First-principles data

DFT (r2SCAN) gives orthorhombic Mg2Cd2SeTe3 (space group #47) a formation energy of -0.8 eV/atom.
DFT (PBEsol) gives a 2D sheet of Bi3SbTe6 (uniaxial strain of +0.5% parallel to the shortest primitive vector) an electron affinity (EA) of 4.5 eV.
DFT (PBE) gives tetragonal copper aluminum gallium sulfide Cu2AlGaS4 (space group #82) ((001) plane strained biaxially by -1%) an average electron effective mass of 0.18 m₀.
DFT (PBE) gives baddeleyite-type hafnium oxide ((010) plane strained biaxially by -1%) a calculated minimum direct energy gap of 4.266 eV. In experiments on unstrained HfO2 (monoclinic, P21/c), the smallest direct gap is 5.61 eV (powder, 300 K, diffuse reflectance).
DFT (PBEsol) predicts that HfZr2TiSe8 (space group Pmm2) has a density of electronic states g(E) within roughly 0.4 eV on either side of the Fermi level of 0.491 states/eV per atom, a spin polarization near the Fermi level of 27.52 % and a largest atomic spin magnetic moment of 0.446 Bohr magnetons.
DFT (PBE) predicts that TlIn (space group P4/mmm) has a calculated VBM–CBM gap of 0.0 eV. Experimentally, TlIn (phase not stated) has a band gap of 0 eV (a metal, no gap).
rigid-ion Morse (force field) gives MgZnO2 (space group P-6m2) (+1.6% uniaxial strain along [0001]) a strain energy Es of 1.720 meV/atom and a longitudinal stress in uniaxial tension (+) or compression (−) of 3.026 GPa.
DFT (LDA) gives tetragonal Cu (copper) (space group #139) (P = 9 GPa) a V/N of 11 Å3/atom. Experiment gives Cu (Fm-3m) at ambient pressure a volume of 11.81 Å³/atom (diffraction).
MACE-MPA-0 (machine-learned potential) gives monoclinic lutetium indium gallium oxide LuInGa2O6 (space group #8) a GH of 44.14 GPa, a Young's modulus (Voigt–Reuss–Hill average) of 118.0 GPa, a Poisson's ratio (Voigt–Reuss–Hill average) of 0.336, a longitudinal sound velocity vl (polycrystalline) of 5.152 km/s, a transverse wave speed cT in a polycrystalline solid of 2.559 km/s and a Debye temperature (elastic) of 364.2 K.
r2SCAN+D3(BJ) predicts that NbMo3S7Se (space group Pm) (+1.5% biaxial strain in the (001) plane) has a V/N of 19 Å3/atom.
DFT (r2SCAN) gives tetragonal intermetallic TiNbRu4Al2 (space group #123) ((001) plane strained biaxially by -2%) a density of electronic states g(E) within roughly 0.2 eV on either side of the Fermi level of 0.552 states/eV per atom, a strain energy Es of 16.21 meV/atom and an average of the two in-plane principal stresses (tension taken as positive) of -9.017 GPa.
DFT (PBE) gives trigonal Cd4SSe2Te (space group #156) (remark: doubtful: the gap is so narrow that the bands may be crossed or inverted) a calculated VBM–CBM gap of 0.1 eV.
DFT (PBEsol) predicts that Te2MoO9 (space group Cmmm) has an average electron effective mass of 0.36 m₀.
MACE-MPA-0 (machine-learned potential) predicts that inverse spinel cadmium stannate (space group #74) has a V/N of 15 Å3/atom. In the lab, Cd2SnO4 (Pbam) shows a volume of 12.51 Å³/atom (diffraction).
PBE+D3(BJ) predicts that trigonal intermetallic PtSn2 (space group #164) (remark: without LO-TO splitting) has a maximum zone-center phonon frequency (no LO-TO splitting) of 164 1/cm.
DFT (PBE) predicts that monoclinic Sc3B2N5 (space group #12) has a mass per unit volume of 3.634 g/cm³, a mean nearest-neighbour distance of 1.866 Å, a cell length a of 10.63 Å, a cell parameter along the b axis of 2.892 Å, a lattice constant c of 7.696 Å and a β (conventional cell) of 119.0 degrees.